{"formula": "Ca2Hf3Zr2O12", "sg": "P-1", "xc": "PBE", "calculated smallest direct band-gap energy Eg,dir [eV]": 4.14}
{"formula": "Rb4TiSe4", "sg": "P-421c", "case": "no spin", "xc": "PBE", "calculated smallest direct band-gap energy Eg,dir [eV]": 2.12}
{"formula": "LiAlSiS4", "sg": "I-4, #82", "xc": "HSE06", "calculated smallest direct band-gap energy Eg,dir [eV]": 4.61}
{"formula": "Bi2Sn3I6", "sg": "R-3m, #166", "xc": "HSE06", "calculated smallest direct band-gap energy Eg,dir [eV]": 0.60}
{"formula": "β-GeTe", "xc": "HSE06", "calculated smallest direct band-gap energy Eg,dir [eV]": 0.49}
{"formula": "Cs4BaS3", "sg": "Cmcm, #63", "xc": "PBE", "calculated smallest direct band-gap energy Eg,dir [eV]": 1.57}
{"formula": "CsCl2F", "sg": "P4/mmm", "xc": "HSE06", "calculated smallest direct band-gap energy Eg,dir [eV]": 4.15}
{"formula": "BaGd2PtO5", "sg": "P4/mbm, #127", "xc": "PBE", "calculated smallest direct band-gap energy Eg,dir [eV]": 2.17}
{"formula": "Ag2BaGeSe4", "sg": "I222", "experiment": "band gap 1.57 eV (298 K, diffuse reflectance), density 5.687 g/cm³ (orthorhombic, calculated from X-ray cell)", "xc": "HSE06", "calculated smallest direct band-gap energy Eg,dir [eV]": 1.18, "crystallographic density Dx [g/cm³]": 5.63}
{"formula": "Hg4Se3S", "sg": "Pm", "xc": "HSE06", "calculated smallest direct band-gap energy Eg,dir [eV]": 2.09}
{"formula": "NaTa(BO3)2", "sg": "R-3, #148", "xc": "HSE06", "calculated smallest direct band-gap energy Eg,dir [eV]": 6.05, "crystallographic density Dx [g/cm³]": 4.78, "energy above the lowest-energy combination of other phases [meV per atom]": 21}
{"formula": "Ba2Bi2O2S3", "sg": "C2/m", "xc": "r2SCAN+rVV10", "calculated smallest direct band-gap energy Eg,dir [eV]": 1.98}
{"formula": "Cs2SiH2Br4", "sg": "P4/mmm, #123", "xc": "r2SCAN+rVV10", "calculated smallest direct band-gap energy Eg,dir [eV]": 3.54}
{"formula": "Cs3Al2F9", "sg": "R3m", "xc": "HSE06", "calculated smallest direct band-gap energy Eg,dir [eV]": 9.28}
{"formula": "LiMg2HgF6", "sg": "R-3, #148", "xc": "HSE06", "calculated smallest direct band-gap energy Eg,dir [eV]": 4.90}
{"formula": "Na2LiPS4", "sg": "P-42m", "xc": "HSE06", "calculated smallest direct band-gap energy Eg,dir [eV]": 4.48, "crystallographic density Dx [g/cm³]": 1.27, "energy above the lowest-energy combination of other phases [meV per atom]": 4}
{"formula": "β-HgI2", "experiment": "HgI2 (tetragonal, P42/nmc): band gap 2.13 eV (298 K)", "xc": "HSE06", "calculated smallest direct band-gap energy Eg,dir [eV]": 2.83}
{"formula": "CdZnTe2", "sg": "P-4m2", "xc": "r2SCAN", "calculated smallest direct band-gap energy Eg,dir [eV]": 1.35}
{"formula": "alpha-UO2(OH)2", "xc": "HSE06", "calculated smallest direct band-gap energy Eg,dir [eV]": 3.91}
{"formula": "Si16Sb6As32Te9", "sg": "P-3, #147", "xc": "HSE06", "calculated smallest direct band-gap energy Eg,dir [eV]": 0.58}
{"formula": "K3Au3Bi2", "sg": "R-3m, #166", "xc": "PBE", "calculated smallest direct band-gap energy Eg,dir [eV]": 1.08}
{"formula": "Pd3BrCl5", "sg": "P-1", "xc": "HSE06", "calculated smallest direct band-gap energy Eg,dir [eV]": 2.29}
{"formula": "Cs3BP2", "sg": "Immm, #71", "xc": "HSE06", "calculated smallest direct band-gap energy Eg,dir [eV]": 2.32}
{"formula": "LiBaP", "sg": "P63/mmc", "xc": "r2SCANh", "calculated smallest direct band-gap energy Eg,dir [eV]": 1.84, "crystallographic density Dx [g/cm³]": 3.79}
{"formula": "YAgOSe", "sg": "P4/nmm, #129", "xc": "HSE06", "calculated smallest direct band-gap energy Eg,dir [eV]": 2.01}
{"formula": "YVO4", "sg": "I41/amd", "experiment": "band gap 3.7 eV (host lattice of activated phosphor)", "xc": "HSE06", "calculated smallest direct band-gap energy Eg,dir [eV]": 4.49}
{"formula": "Al2O2ClF", "sg": "P-1, #2", "xc": "r2SCAN+rVV10", "calculated smallest direct band-gap energy Eg,dir [eV]": 6.95}
{"formula": "C2NS2Cl3", "sg": "P-1, #2", "xc": "r2SCAN+D3", "calculated smallest direct band-gap energy Eg,dir [eV]": 1.98}
{"formula": "Na2AgF4", "sg": "P2_1/c, #14", "xc": "r2SCAN", "calculated smallest direct band-gap energy Eg,dir [eV]": 1.60}
{"formula": "Ca2MnFeO5", "sg": "Ima2, #46", "xc": "r2SCAN+U", "calculated smallest direct band-gap energy Eg,dir [eV]": 1.54}
{"formula": "Sc2Te3", "sg": "Fddd, #70", "xc": "HSE06", "calculated smallest direct band-gap energy Eg,dir [eV]": 0.60}
{"formula": "Ca8PdSnO12", "sg": "R-3, #148", "xc": "r2SCAN", "calculated smallest direct band-gap energy Eg,dir [eV]": 2.53}